DFT results

Q: What does PET-MAD-S 1.6 (machine-learned potential) give for MoSi6VZr in P2, no. 3 (+0.8% biaxial strain in the (001) plane)?
A: The volume is 14.2 Å³/atom.

Q: What does DFT-PBEsol give for a sheet of WSe2 (-0.5% biaxial strain in its plane)?
A: The electron affinity is 3.48 eV.

Task: estimate the DFT (LDA) result for ordered Sn0.375Si0.625 in Cm, no. 8 (-2.4% uniaxial strain along [100]).
Answer: volume 24.0 Å³/atom

Task: estimate the DFT-PBEsol result for Fe3CoPt4Mn4 in Pmm2 (remark: doubtful: it includes the strain energy of another functional's geometry).
Answer: energy of formation 0.01 eV/atom

Q: What does DFT-PBE give for cristobalite-type germania in P41212, no. 92?
A: The density is 3.662 g/cm³, the mean distance to the nearest neighbour is 1.766 Å, the lattice constant a is 5.097 Å, the lattice constant c is 7.305 Å and the mean distance from the Ge site to its 4 nearest neighbours is 1.769 Å.
In the lab, it shows a = 4.99, c = 7.06 Å (α-cristobalite type). In the lab, GeO2 (α) shows a density of 6.239 g/cm³.

Q: What does DFT-PBE give for ScAlO3 (scandium aluminate) in Pm-3m, no. 221?
A: The mean electron mass is 0.63 m_e.

Task: estimate the DFT-PBEsol result for double perovskite strontium copper tellurate (+0.8% biaxial strain in the (001) plane).
Answer: largest spin moment on one atom 0.596 μB, energy relative to the unstrained cell 0.861 meV/atom and mean in-plane stress, positive in tension 1.443 GPa
As measured, unstrained Sr2CuTeO6 (tetragonal double perovskite, I4/m) has an ordered moment of 0.69 μB (powder, for Cu, 1.5 K, neutron diffraction).

Task: estimate the LAK result for ordered Cd0.2Hg0.8S in R3m, no. 160 (remark: doubtful: it includes the strain energy of another functional's geometry).
Answer: energy of formation -0.21 eV/atom

Q: What does DFT-PBEsol give for ordered HgS0.5Se0.5 in R3m, no. 160?
A: The lowest optical phonon at the zone centre (negative if imaginary) is 21.08 cm⁻¹.

Task: estimate the DFT (r2SCAN) result for L10 FePd in P4/mmm.
Answer: volume 13.7 Å³/atom

Task: estimate the hybrid DFT (HSE06) result for Mg3SSeTe in P3m1, no. 156.
Answer: computed smallest direct gap 2.258 eV

Task: estimate the DFT-PBEsol result for AgAlO8Pt3 in R3m, no. 160 (+1% biaxial strain in the (0001) plane) (remark: doubtful).
Answer: hole mass (harmonic mean over directions) 5.834 m_e

Task: estimate the SevenNet-0+D3(BJ) (machine-learned potential) result for tetragonal silver(I) iodide (+3% biaxial strain in the (001) plane).
Answer: volume 30.0 Å³/atom
In experiments on unstrained AgI (P6mm), the volume is 34.45 Å³/atom (diffraction).

Task: estimate the PBE+U result for Cs2Ti4Cr2O13 in C2/m.
Answer: largest spin moment on one atom 2.200 μB

Q: What does DFT-PBEsol give for L12 Ir3Ta in Pm-3m, no. 221?
A: The density of states within about 0.2 eV of the Fermi level is 0.379 states/eV per atom and the mean Fermi velocity is 5.871 10⁵ m/s.

Task: estimate the DFT (LDA) result for Ge2In3 in C2/m, no. 12.
Answer: density of states within about 0.2 eV of the Fermi level 0.443 states/eV per atom